DFT results

Compound, Space group, System, Functional, Remark, Result, expt.
V2SnSiO8, No. 44, using the SnSiGe2O8 cell parameters, GGA-PBEsol, -, largest spin moment on one atom 1.065 μB, -
K2NiO2, I4/mmm, -3% biaxial strain in the (001) plane, GGA-PBEsol, -, "largest spin moment on one atom 1.203 μB; energy relative to the unstrained cell 7.327 meV/atom; mean in-plane stress, positive in tension -1.978 GPa", -
BaMnSb2, No. 119, under 8 GPa, r2SCAN+rVV10, -, largest spin moment on one atom 3.993 μB, "BaMnSb2 (I4/mmm): ordered moment = 3.95 μB (for Mn, at 4 K, by neutron diffraction, on a single crystal)"
Ba5EuAu20Zn2, No. 25, -, PBE+U, -, largest spin moment on one atom 6.720 μB, -
alpha-manganese telluride, -, "-3% biaxial strain in (0001), no Poisson relaxation", SCAN, -, largest spin moment on one atom 4.080 μB, "unstrained MnTe (NiAs type, P63/mmc): ordered moment = 5 μB (for Mn)"
RbFeSiO4, No. 33, -, r²SCAN, -, largest spin moment on one atom 4.060 μB, -
ilmenite-type MnGeO3, R-3, -2% uniaxial strain along [0001], GGA-PBE, -, largest spin moment on one atom 4.762 μB, "unstrained MnGeO3 (R-3): ordered moment = 4.6 μB (for Mn, 4.2 K, time-of-flight neutron powder diffraction)"
AgFeSnO4, Pmc21, -, PBE+U, -, largest spin moment on one atom 4.300 μB, -
Fe4O5, No. 63, -, HSE, -, largest spin moment on one atom 3.736 μB, -
GdCuInO4, No. 107, under 6 GPa, GGA-PBEsol, -, largest spin moment on one atom 6.768 μB, -
VNi9Al2, No. 123, -, GGA-PBE, -, largest spin moment on one atom 0.010 μB, -
MnPSe3 (manganese phosphorus triselenide), No. 148, -, HSE, not the ground state, largest spin moment on one atom 4.445 μB, "ordered moment = 3.6 μB (for Mn, 1.5 K, neutron powder diffraction)"
SrMnSbF, P4/nmm, +0.75% biaxial strain in the (001) plane, GGA-PBEsol, -, "largest spin moment on one atom 3.532 μB; energy relative to the unstrained cell 0.469 meV/atom; mean in-plane stress, positive in tension 0.539 GPa", -
TaMo3S5Se3, P3m1, +1% biaxial strain in the (0001) plane, r2SCAN+rVV10, doubtful, largest spin moment on one atom 0.449 μB, -
MoOS, No. 216, under +3.6% shear between [001] and [110], SCAN, -, largest spin moment on one atom 1.775 μB, -
V2Cl3Br3, -, nanosheet, PBEsol+U, -, largest spin moment on one atom 1.997 μB, -